formula, symmetry, system, functional, result, experiment
AuHf₂N, P6₃/mmc, -, r²SCAN, ΔHf -1.2 eV atom⁻¹, -
Mn3Fe, P1, (011) surface, r²SCAN, γ_surf 1.9 J/m2, -
CoFe₅, Cmmm, -, r²SCAN, ΔHf -0.1 eV atom⁻¹, -
GeLi₂Zn, F-43m, -, r²SCAN+rVV10, mean atomic volume 14 Å³ per atom, volume 14.28 Å³/atom (diffraction)